DFT results

| compound | symmetry | functional | remark | result | experiment |
|---|---|---|---|---|---|
| Na5Mn24O48 | P4/m | r²SCAN+U | the magnetic order is undecided | largest atomic moment 2.98 μB; magnetisation 1.08 T; size of the spin polarisation at Fermi level 100 % | - |
| Na3MoF6 | Fm-3m | r²SCAN+U | the magnetic order is undecided | largest atomic moment 1.71 μB; magnetisation 0.24 T; lead of parallel spins over the best other order 0.0 meV per magnetic atom | - |
| LiMnO₂ | #14 | r²SCAN+U+rVV10 | - | largest atomic moment 3.36 μB; magnetisation 0.00 T; lead of parallel spins over the best other order -22 meV per magnetic atom | LiMnO2 (Pmmn): ordered moment 3.69 μB (for Mn, at 11 K, by neutron diffraction, on a powder) |
| MgCr3HfN5 | Cm | r2SCAN meta-GGA | - | largest atomic moment 2.37 μB; magnetisation 0.36 T; lead of parallel spins over the best other order -153 meV per magnetic atom | - |
| Ni2PdO4 | Fd-3m | r2SCAN meta-GGA | - | largest atomic moment 1.07 μB; magnetisation 0.00 T; size of the spin polarisation at Fermi level 100 % | - |
| LaCuO₃ | #74 | r2SCAN meta-GGA | - | largest atomic moment 0.71 μB; magnetisation 0.00 T; lead of parallel spins over the best other order -90 meV per magnetic atom | - |
| K₂BiRuO₆ | #148 | r2SCAN meta-GGA | - | largest atomic moment 1.38 μB; magnetisation 0.00 T; lead of parallel spins over the best other order -240.2 meV per magnetic atom | - |
| MnVF₅ | #15 | DFT (PBE) | - | largest atomic moment 4.08 μB; magnetisation 0.00 T; lead of parallel spins over the best other order -7 meV per magnetic atom | - |
| Mn₃F₈ | #12 | r²SCAN+rVV10 | the magnetic order is undecided | largest atomic moment 4.18 μB; magnetisation 0.00 T; lead of parallel spins over the best other order -1 meV per magnetic atom | - |
| CrTiSiO5 | C2 | r²SCAN+U | - | largest atomic moment 2.45 μB; magnetisation 0.00 T; lead of parallel spins over the best other order -44 meV per magnetic atom | - |
| Al2VO4 | Imma | r²SCAN+U | - | largest atomic moment 2.13 μB; magnetisation 0.00 T; lead of parallel spins over the best other order -228 meV per magnetic atom | - |
| FeRuO₃ | #7 | r²SCAN+U | - | largest atomic moment 3.83 μB; magnetisation 0.23 T; size of the spin polarisation at Fermi level 100 %; lead of parallel spins over the best other order -44.7 meV per magnetic atom | - |
| NaMn₂N₂ | #139 | r2SCAN meta-GGA | the magnetic order is undecided | largest atomic moment 2.96 μB; magnetisation 0.00 T; size of the spin polarisation at Fermi level 0.0 % | - |
| VFeP | Pnma | r2SCAN meta-GGA | - | largest atomic moment 0.66 μB; magnetisation 0.00 T; size of the spin polarisation at Fermi level 0.0 %; lead of parallel spins over the best other order -7 meV per magnetic atom | - |
| MnNiP | #189 | r2SCAN meta-GGA | - | largest atomic moment 3.24 μB; magnetisation 0.00 T; size of the spin polarisation at Fermi level 0.0 %; lead of parallel spins over the best other order -56 meV per magnetic atom | - |
| Na₂MnH₂O | #9 | r2SCAN meta-GGA | - | largest atomic moment 3.43 μB; magnetisation 0.00 T; lead of parallel spins over the best other order -205.4 meV per magnetic atom | - |
| FeNiBe₂ | #139 | r2SCAN meta-GGA | - | largest atomic moment 2.33 μB; size of the spin polarisation at Fermi level 7 % | - |
| Y₂Co₃Ru₃B₄ | #10 | r2SCAN meta-GGA | - | largest atomic moment 1.17 μB; magnetisation 0.08 T; size of the spin polarisation at Fermi level 7 %; lead of parallel spins over the best other order -7 meV per magnetic atom | - |
| GdRh₂Zn | #225 | DFT (PBE) | - | largest atomic moment 6.90 μB; magnetisation 0.00 T; size of the spin polarisation at Fermi level 0.0 %; lead of parallel spins over the best other order -5 meV per magnetic atom | - |
| VCoAl₅ | #123 | r2SCAN meta-GGA | - | largest atomic moment 1.78 μB; magnetisation 0.21 T; size of the spin polarisation at Fermi level 25 %; lead of parallel spins over the best other order 3 meV per magnetic atom | - |
| MgMnGe | #129 | DFT (PBE) | - | largest atomic moment 2.06 μB; magnetisation 0.00 T; size of the spin polarisation at Fermi level 0.0 %; lead of parallel spins over the best other order -11 meV per magnetic atom | ordered moment 2.9 μB (powder, for Mn, 2 K, neutron diffraction) |
| NiVO₄ | #63 | PBE+U | - | largest atomic moment 1.51 μB; magnetisation 0.16 T; size of the spin polarisation at Fermi level 100 %; lead of parallel spins over the best other order 21 meV per magnetic atom | - |
| NaMnSbO₃ | #2 | r²SCAN+U | - | largest atomic moment 4.01 μB; magnetisation 0.00 T; lead of parallel spins over the best other order -16 meV per magnetic atom | - |
| C14 MgCo2 | P63/mmc | DFT (PBE) | - | largest atomic moment 1.49 μB; magnetisation 0.79 T; size of the spin polarisation at Fermi level 62 %; lead of parallel spins over the best other order 39 meV per magnetic atom | - |
| Cs2CoVCl6 | P-3m1 | r2SCAN meta-GGA | - | largest atomic moment 2.44 μB; magnetisation 0.00 T | - |
| Na₂CuV₂F₁₄ | #5 | HSE06+D3 | - | largest atomic moment 0.81 μB; magnetisation 0.00 T; lead of parallel spins over the best other order -46 meV per magnetic atom | - |
| Co₃Al₃Cr₂O₁₂ | #146 | r²SCAN+U | - | largest atomic moment 2.41 μB; magnetisation 0.00 T; lead of parallel spins over the best other order -81 meV per magnetic atom | - |
| Fe₂Ge | #191 | r2SCAN meta-GGA | - | largest atomic moment 3.37 μB; magnetisation 0.00 T; size of the spin polarisation at Fermi level 0.0 %; lead of parallel spins over the best other order -21.7 meV per magnetic atom | - |
| Ba₂NiMnO₆ | #225 | r²SCAN+U | - | largest atomic moment 2.86 μB; magnetisation 0.28 T | - |
| CuAlF₆ | #155 | DFT (PBE) | - | largest atomic moment 0.99 μB; magnetisation 0.00 T; lead of parallel spins over the best other order -117 meV per magnetic atom | - |
| Cr₂MnP | #121 | DFT (PBE) | - | largest atomic moment 1.39 μB; magnetisation 0.00 T; size of the spin polarisation at Fermi level 0.0 %; lead of parallel spins over the best other order 0.0 meV per magnetic atom | - |
| LiCoP₃O₉ | #4 | r²SCAN+U | the magnetic order is undecided | largest atomic moment 2.65 μB; magnetisation 0.22 T | - |